Computed values

Within DFT-PBEsol, Hf3 Ni2 Zn1 (P4/mmm) is found to have a volume of 16.0 Å³ per atom.
Within DFT-r2SCAN, Ag2 Cu1 Mg1 (Fm-3m) is found to have a volume of 15.9 Å³ per atom.
Within DFT-PBEsol, Cl3 F1 H2 Na6 (Cm) is found to have a volume of 17.9 Å³ per atom.
Within DFT-r2SCAN, Al1 Ga1 In4 P3 Sb3 (Pmm2) is found to have a volume of 28.0 Å³ per atom.
Co1 Hf3 Pd1 Si4 (Cm) was studied in PET-OMat-S (machine-learned potential), where its volume equals 15.8 Å³ per atom.
Within DFT-HSE06, Hg1 Mg2 S3 Se1 Zn1 (Cm) is found to have a volume of 23.5 Å³ per atom.
Within vdW-DF2, Br2 Hf1 I4 Tl2 (C2/m) is found to have a volume of 41.4 Å³ per atom.
barium tetrathiophosphate (P-3m1) was studied in PBEsol+D3(BJ), where its volume equals 23.7 Å³ per atom.
niobium hemicarbide (Pnnm) was studied in MACE-MPA-0 (machine-learned potential), where its volume equals 14.0 Å³ per atom.
Hf2 Se10 Ti2 V1 (C2/m) was studied in rVV10, where its volume equals 23.5 Å³ per atom.
In the lab, LiSbO3 (Pnna) shows a volume of 10.78 Å³/atom (diffraction). Within DFT-r2SCAN, lithium metaantimonate (R-3c) is found to have a volume of 10.4 Å³ per atom.
Within EAM (force field), Fe2 Ni3 Pt4 (C2/m) is found to have a volume of 12.4 Å³ per atom.
C2 Fe1 Y2 (C2/m) was studied in PET-OMat-S (machine-learned potential), where its volume equals 15.6 Å³ per atom.
Fe2Co (P-3m1) was studied in DFT-r2SCAN, where its volume equals 11.5 Å³ per atom.
Within DFT-r2SCAN, CaZnGe (P63/mmc) is found to have a volume of 21.6 Å³ per atom.
double perovskite NaBa2O6I was studied in HSEsol, where its volume equals 14.0 Å³ per atom.